First-principles data

When ZrPd2In (Heusler, Fm-3m) is measured, the Debye temperature is 236 K (ceramic, calorimetric, specific heat). ZrPd2In (No. 123) was studied in DFT-HSE06, where its ΘD (elastic) equals 250.9 K.

Within DFT-PBEsol, Mg7SnO8 (No. 166) is found to have a me* of 0.76 mₑ.

KCrS2O8 (P-3) was studied in MACE-MPA-0 (machine-learned potential) (remark: without LO-TO splitting), where its maximum zone-center phonon frequency (no LO-TO splitting) equals 1171 1/cm.

Within DFT-PBEsol, Pd5Mn (Cmmm) is found to have a cell volume per atom of 14.4 Å^3/atom.

Au7Ge (No. 225) was studied in sX-LDA, where its calculated energy gap equals 0.00 eV.

As measured, unstrained Ni (fcc, Fm-3m) has a saturation moment per atom of 0.6 μB. Within DFT (LDA), fcc nickel (ε_biax = +0.5% in the (110) plane) is found to have a magnetic moment of 0.57 Bohr magnetons per atom.

Experimentally, ReO3 (Pm-3m) has a volume of 13.02 Å³/atom (diffraction). cubic rhenium trioxide was studied in DFT-PBEsol, where its cell volume per atom equals 13.4 Å^3/atom.

Within MACE-MPA-0 (machine-learned potential), Rh7Ni2 (No. 162) is found to have a C44 of 109.4 GPa, a Poisson's ratio from the Hill-averaged bulk and shear moduli of 0.294, a longitudinal wave speed cL in a polycrystal of 6.138 km/s, a shear sound speed (polycrystalline) of 3.316 km/s and a ΘD (elastic) of 461.4 K.